Calculated properties

At the PBEsol level, Ti₂In (Cmcm) shows a lowest zone-center optical phonon frequency (negative if imaginary) of 28.99 cm⁻¹.
According to HSE06, YCuPb₅ (P4/mmm) (remark: without LO-TO splitting) has a top zone-centre optical mode of 118 cm⁻¹.
According to r2SCAN+D4, SrMg₂TeO₆ (R3̄) (P = 10 GPa) has a low-frequency dielectric constant of 10.4.
At the OFR2 level, HfSe (P6₃/mmc) (remark: doubtful) shows a mean density of states in a window of roughly ±0.2 eV centred on EF of 0.328 states/eV per atom and a mean carrier speed at the Fermi energy of 4.381 10⁵ m/s.
According to HSE06, Ba2CuAgCd2S5 (Cm) (+2.25% biaxial strain in the (001) plane) has a calculated band gap Eg of 1.92 eV.
At the PBEsol level, Y₃C (R3̄m) shows an intrinsic resistivity at 300 K of 94.1 μΩ·cm.
According to HISS, Zr₂Al (Amm2) has a calculated band gap Eg of 0.00 eV. Experiment gives Zr2Al (phase not stated) a band gap of 0 eV (metallic, no gap).
According to r2SCAN, Ga3Al3P2Sb4 (P3m1) (+1.5% uniaxial strain along [11-20], other dimensions held) has a ⟨dNN⟩ of 2.522 angstrom, a minimum first-shell distance around Al of 2.390 angstrom and a maximum first-shell bond length around aluminum of 2.684 angstrom.
At the PBEsol level, LaPtBi₂ (P4/nmm) shows a V/N of 26.5 Å³/atom.
At the MACE-MPA-0 (machine-learned potential) level, TaNbMoAu (F-43m) shows a C11 of 189.0 GPa, a C12 of 218.9 GPa and a C44 of 52.50 GPa.
At the r2SCAN level, Zr2Pd2AlSb (I-42d) shows a V/N of 20.6 Å³/atom.
According to LDA, Al₃PAs₂ (Imm2) (P = 8 GPa) has a V/N of 19.9 Å³/atom.
According to PET-OMAD-S (machine-learned potential), stannite-type Cu₂ZnSiS₄ has a G_Hill of 35.59 GPa, an isotropic Young's modulus in the Voigt–Reuss–Hill (VRH) scheme of 94.13 GPa, a C11 of 117.3 GPa, a C12 of 74.26 GPa, a C13 of 73.62 GPa and a C33 of 117.4 GPa.
According to SCAN, L12 Pt3Sn (Pm-3m) has a V/N of 15.8 Å³/atom. Measurements on it find a volume of 16.00 Å³/atom (diffraction).
According to r2SCAN, TaZr2MoP4 (Pmm2) has a V/N of 16.9 Å³/atom.
At the PET-MAD-S 1.6 (machine-learned potential) level, Mg2In (I4/mmm) shows a V/N of 22.7 Å³/atom.
According to AM05, Cu₂ZnCl₄ (P4̄2m) has an electron effective mass of 0.34 mₑ.
At the PBEsol level, Mg4ZnS2Se3 (Imm2) (+1.5% biaxial strain in the (001) plane, other dimensions held) (remark: without LO-TO splitting) shows a top zone-centre optical mode of 350 cm⁻¹.
According to PBEsol, Ba4Sb3AsO14 (C2/m) (remark: doubtful: the cell and its end members may not have kept one structure) has a mixing energy relative to Ba₂Sb₂O₇ and Ba₂As₂O₇ in the Imma structure of -7.265 meV per atom.
According to r2SCAN, SrMg2Bi2 (I4/mmm) (-1% biaxial strain in the (001) plane) has an elastic strain energy of 1.624 meV per atom and an average of the two in-plane principal stresses (tension taken as positive) of -0.850 GPa.
According to r2SCAN, ordered Zn₀.₅Cd₀.₅S₀.₅Se₀.₅ (Cm) has a V/N of 24.0 Å³/atom.
At the r2SCAN level, ordered AlAs₀.₄P₀.₆ (R3m) (under biaxial strain of +1.5% in the (0001) plane, other dimensions fixed) shows an elastic strain energy of 6.150 meV per atom and an average of the two in-plane principal stresses (tension taken as positive) of 2.965 GPa.
According to HISS+SOC, Cs₂AgAuTiS₄ (C222) (P = 1 GPa) has a V/N of 27.0 Å³/atom.
According to PET-MAD-S 1.6 (machine-learned potential), Cu₂HgGeTe₃Se (Cm) has a heat of formation of -0.18 eV per atom.